Calculated properties

LaYLuF3Br6 (Cm) / r2SCAN+D3(BJ) / volume 29.3 Å³/atom
ordered Sn0.6Ge0.4S2 (P-3m1), -2.4% (0001) biaxial strain / vdW-DF3-opt1 / volume 20.8 Å³/atom
CaZrN2 (R-3m), external pressure of 4 GPa / PBEsol on HSE06 bands + SOC / electron mobility at 300 K (mean over directions) 366.2 cm²/(V s) / electron mobility at 300 K (in the basal plane) 373.0 cm²/(V s) / electron mobility at 300 K (along c) 352.8 cm²/(V s) / hole mobility at 300 K (mean over directions) 182.0 cm²/(V s) / hole mobility at 300 K (in the basal plane) 216.1 cm²/(V s) / hole mobility at 300 K (along c) 113.9 cm²/(V s)
In3GaSb4Se4 (Cm) / rVV10 / energy of formation -0.29 eV/atom
Ge5C3 (I-42m) / PET-OMat-S+D3(BJ) (machine-learned potential) / elastic constant C44 130.6 GPa / Poisson's ratio (Hill average) 0.196 / Vickers hardness (empirical estimate) 15.65 GPa / longitudinal speed of sound in a polycrystal 6.864 km/s / transverse speed of sound in a polycrystal 4.220 km/s / elastic Debye temperature 572.0 K
VMnAs (P4/nmm) / DFT (PBEsol) / volume 13.6 Å³/atom; vs measured: volume 14.97 Å³/atom (diffraction)
Cd2ICl3 (Cm) / HSE06 hybrid DFT / computed band gap 3.36 eV
ordered Mg0.8Hg0.2O (I4/m) / LAK (remark: doubtful) / hole mass (harmonic mean over directions) 1.900 m_e
RuGa2 (Fddd), +2.25% biaxial strain in the (001) plane / DFT (PBEsol) / energy relative to the unstrained cell 11.58 meV/atom / mean in-plane stress, positive in tension 6.082 GPa
BaLaSc2O6 (Fm-3m) / HSE06 hybrid DFT / energy of formation -3.10 eV/atom
Au3Zn (P-6m2) / rSCAN / volume 16.8 Å³/atom; vs measured: Au3Zn (Cmce): volume 16.26 Å³/atom (diffraction)
ScInAl2N4 (P2/m) / DFT (PBEsol) / elastic Debye temperature 784.2 K
Y2Ga2AlBAs6 (C2) / r2SCAN meta-GGA / volume 24.5 Å³/atom
hcp Al (P63/mmc) / rev-vdW-DF2 / density of states within about 0.4 eV of the Fermi level 0.429 states/eV per atom
Cd4Cu (I4/mmm) / HSE06 hybrid DFT / volume 19.7 Å³/atom
ordered CaSe0.8Te0.2 (I4/m) / r2SCAN+D3(BJ)-ATM (remark: without LO-TO splitting) / top optical phonon 241 cm-1